| formula | space group | case | method | remark | result | measured |
|---|---|---|---|---|---|---|
| In4PAs3 | R3m | - | r2SCAN | doubtful: the gap is so narrow that the bands may be inverted | electron effective mass 0.02 m0 | - |
| Al2S3 | Cc | - | PET-OMat-S (machine-learned potential) | - | atomic volume 22.5 Å3/atom | - |
| ScGe2SbSe5 | P3m1 | - | LDA | - | lowest zone-centre optic mode frequency (negative when imaginary) 35.15 cm^-1 | - |
| HgCd$_{2}$S$_{2}$Se | Imm2 | - | HSE06@PBE | - | computed E$_{g}$ 1.13 eV | - |
| cervantite (SbO$_{2}$) | - | - | PBEsol | - | E − E(C2/c) 0.34 meV atom⁻¹ | - |
| TaNb4N5 | Amm2 | +0.75% biaxial strain in the (001) plane | PET-OMat-S (machine-learned potential) | - | atomic volume 11.2 Å3/atom | - |
| Cd6SSeTe4 | P3 | -1.2% uniaxial strain along [1-100] | PET-OMAD-S (machine-learned potential) | - | atomic volume 31.3 Å3/atom | - |
| cadmium zinc telluride Cd$_{5}$ZnTe$_{6}$ | C2/m | - | revTPSS | doubtful: it includes the strain energy of another functional's geometry | E$_{form}$ -0.23 eV per atom | - |
| Ti3CoPd2Ge3 | Amm2 | - | PBE | - | unit-cell parameter a 3.732 Å; b-axis length 11.46 Å; c 6.386 Å; density 7.699 g cm⁻³; average nearest-neighbor distance 2.496 Å; d$_{min}$(Pd–first shell) 2.500 Å | - |
| Ag$_{2}$MgGeS$_{4}$ | I$\bar{4}$ | - | PBEsol | - | electron effective mass 0.17 m0 | - |
| 2H-ScCuO$_{2}$ | P6$_{3}$/mmc | (10$\bar{1}$0) in-plane biaxial strain of +1.2% | r2SCAN | - | computed E$_{g}$ 2.50 eV | unstrained ScCuO2 (phase not stated): optical gap = 3.3 eV |
| α-quartz SiO$_{2}$ | P3$_{2}$21 | (11$\bar{2}$0) in-plane biaxial strain of -1.5% | PBE+D3(BJ) | - | atomic volume 12.1 Å3/atom | unstrained SiO2 (P3221): volume = 13.03 Å³/atom (diffraction) |
| HgCdSTe | P-4m2 | - | r2SCAN | - | lowest zone-centre optic mode frequency (negative when imaginary) 11.88 cm^-1 | - |
| titanium tin platinum sulfide TiSnPt$_{2}$S$_{8}$ | C2/m | (001) in-plane biaxial strain of +1.2% | PBE | - | longest Pt–neighbour distance in the first coordination sphere 2.426 Å; out-of-plane strain normal to (001) -0.589 % | - |
| Eu$_{5}$Au$_{2}$Bi intermetallic | I4/mcm | - | PBE+U | - | highest spin moment of any atom 6.810 μB | - |
| Hf2ZrSe3Te3 | P3m1 | - | r2SCAN+rVV10 | - | electronic DOS in a window of about ±0.2 eV centered on the Fermi energy 0.162 states/eV per atom | - |
| potassium sodium niobium selenide K$_{2}$NaNb$_{3}$Se$_{9}$ | P3m1 | - | MACE-MPA-0+D3(BJ) (machine-learned potential) | - | E$_{form}$ -0.74 eV per atom | - |
| aluminum indium nitride AlInN$_{2}$ | P3m1 | - | GW (G₀W₀@PBE) | - | computed E$_{g}$ 1.63 eV | Al0.5In0.5N (alloy, wurtzite, P63mc): optical gap = 2.56 eV (film, sputtered on sapphire, degenerate n-type 10^20-10^21 cm-3, Burstein-Moss shifted) |
| Hf2Zr3O10 | R-3m | at 7.5 GPa | PBE | - | relative change in volume ΔV/V$_{0}$ -2.869 % | - |
| MgZn4O5 | R3m | - | r2SCAN | - | computed E$_{g}$ 1.38 eV | Mg0.2Zn0.8O (wurtzite, P63mc): band gap = 3.58 eV (film, 300 K, UV-Vis transmittance and reflectance) |
| cadmium zinc mercury telluride CdZnHg$_{2}$Te$_{4}$ | P$\bar{4}$2m | +2% [001] uniaxial strain | PBEsol | - | atomic volume 32.9 Å3/atom | - |
| Al$_{3}$P$_{2}$As | I$\bar{4}$m2 | - | rev-vdW-DF2 | - | elastic constant C$_{13}$ 57.60 GPa; elastic constant C$_{33}$ 117.6 GPa; elastic constant C$_{44}$ 57.93 GPa; ν (Hill average) 0.259; Vickers hardness predicted by an empirical model 6.752 GPa; polycrystalline P-wave velocity 7.014 km s⁻¹ | - |
| HfZrSe4 | P-3m1 | +0.75% biaxial strain in the (0001) plane | PBE+D3(BJ) | - | E(ε) − E(0) 1.112 meV atom⁻¹; ⟨σ$_{∥}$⟩ (tension positive) 1.006 GPa | - |
| Cd$_{2}$SSe | P3m1 | - | HSE06@PBE | - | computed direct band gap 1.390 eV | - |